Calculated properties

hexagonal KZnP (P6_3/mmc), (0001)-plane biaxial strain: -1% by PBE => volume 24.4 Å3/atom; vs measured: unstrained KZnP (P63/mmc): volume = 24.48 Å³/atom (diffraction)
rhombohedral CuCo (R-3m) by PBEsol => volume 10.8 Å3/atom
orthorhombic MnFePtCo5 (Pmmm), ε_[001] = -2.4%, uniaxial by SevenNet-0 (machine-learned potential) => volume 11.5 Å3/atom
monoclinic La2Cr2SiO9 (C2/m) by PBE+U => volume 12.3 Å3/atom